DFT results

With r2SCAN+U, we obtain for SrLaTiMoO6 (Pc) a volume per atom of 12.7 Å^3/atom.

With r2SCAN+rVV10, we obtain for In4SeS3 (Pm) a volume per atom of 24.5 Å^3/atom.

With r2SCAN+rVV10, we obtain for As2Se2S (P21) a volume per atom of 26.5 Å^3/atom.

Calculations on Cs3TlSb2 (C2/m) with r2SCAN yield a volume per atom of 52.7 Å^3/atom.

Calculations on IrSi3As3 (P1) with r2SCAN yield a volume per atom of 18.6 Å^3/atom.

With r2SCAN+U, we obtain for CuCdPt2O6 (Cmmm) a volume per atom of 11.4 Å^3/atom.

Calculations on Hf3ZrNb2Al2 (Pm) with r2SCAN yield a volume per atom of 19.4 Å^3/atom.

With r2SCAN+rVV10, we obtain for Mg3HgSb8 (C222) a volume per atom of 31.0 Å^3/atom.

Calculations on ScNb3O6 (R-3) with r2SCANh yield a volume per atom of 13.6 Å^3/atom.

With rev-vdW-DF2, we obtain for In2Sb2B3N3Te6 (P3) a volume per atom of 26.1 Å^3/atom.

Calculations on BiMoN3 (C2/c) (no spin) with r2SCAN yield a volume per atom of 17.1 Å^3/atom.

With LDA, we obtain for Lu4NiN3 (P4mm) a volume per atom of 13.7 Å^3/atom.

Calculations on GeAs2S (Pmn21) with r2SCAN+rVV10 yield a volume per atom of 22.4 Å^3/atom.

With r2SCAN, we obtain for Mg2NbS2F3 (P-6m2) a volume per atom of 15.0 Å^3/atom.

Calculations on Sr2HgTaO6 (P-1) with r2SCAN+D3 yield a volume per atom of 14.0 Å^3/atom.

With r2SCAN, we obtain for Na2NiBeGa4As3 (P63/mmc) a volume per atom of 18.9 Å^3/atom.

With r2SCAN, we obtain for CuB4S5 (C2/m) a volume per atom of 14.9 Å^3/atom.

Calculations on rock-salt PbSe (Fm-3m) with r2SCAN+rVV10 yield a volume per atom of 28.9 Å^3/atom. As measured, it has a volume of 28.45 Å³/atom (120 K, diffraction).

Calculations on Ni3Au6O14 (R-3) (NM calculation) with r2SCAN+U yield a volume per atom of 16.0 Å^3/atom.

Calculations on NbGaAl4 (P6322) with r2SCAN yield a volume per atom of 16.1 Å^3/atom.

Calculations on LuSbPo3 (Pnma) with r2SCAN+rVV10 yield a volume per atom of 36.6 Å^3/atom.

With r2SCAN, we obtain for Li11O6 (P63/mmc) a volume per atom of 8.1 Å^3/atom.

Calculations on Mg2GaO2(BO3) (C2/c) with r2SCAN yield a volume per atom of 9.4 Å^3/atom.

Calculations on TaOsAs (Pnma) with r2SCAN+rVV10 yield a volume per atom of 15.3 Å^3/atom.

Calculations on CuScTe2 (I-42d) with HSE06+D3 yield a volume per atom of 29.1 Å^3/atom.

With r2SCAN+D4, we obtain for CdCN2 (P63/mmc) a volume per atom of 13.0 Å^3/atom. Measurements on CdCN2 (R-3m) find a volume of 13.10 Å³/atom (diffraction).

With HSE06, we obtain for KBaPbTaO6 (F-43m) a volume per atom of 14.1 Å^3/atom.

With r2SCAN, we obtain for Be2Ge5N8 (C2/m) a volume per atom of 10.5 Å^3/atom.

With r2SCAN+U, we obtain for Li4CuNb5O10 (P-6m2) a volume per atom of 9.9 Å^3/atom.

Calculations on LiNbIr6 (Fm-3m) with r2SCAN yield a volume per atom of 14.3 Å^3/atom.

With r2SCAN, we obtain for Ti6SiC4 (Cmcm) a volume per atom of 11.8 Å^3/atom.

With r2SCAN, we obtain for CoNiAs4 (P21/c) a volume per atom of 15.8 Å^3/atom.